Computed values

formula  symmetry  theory  remark  V/N [Å³/atom]  measured
SiC  Cmmm  HSE06+D3(BJ)  -  14.1  SiC (24-layer polytype, R3m): volume = 10.37 Å³/atom (diffraction)
ordered W$_{0.75}$Mo$_{0.25}$S$_{1.25}$Se$_{0.75}$  P3m1, #156  GFN1-xTB (tight binding)  doubtful: it relaxed to a cell whose proportions differ from the given one's by over 8%  17.8  -
CaNiZn  Imma, #74  r²SCAN  -  17.1  -
Y$_{2}$ZnAl  Fm$\bar{3}$m, #225  OFR2  -  22.5  -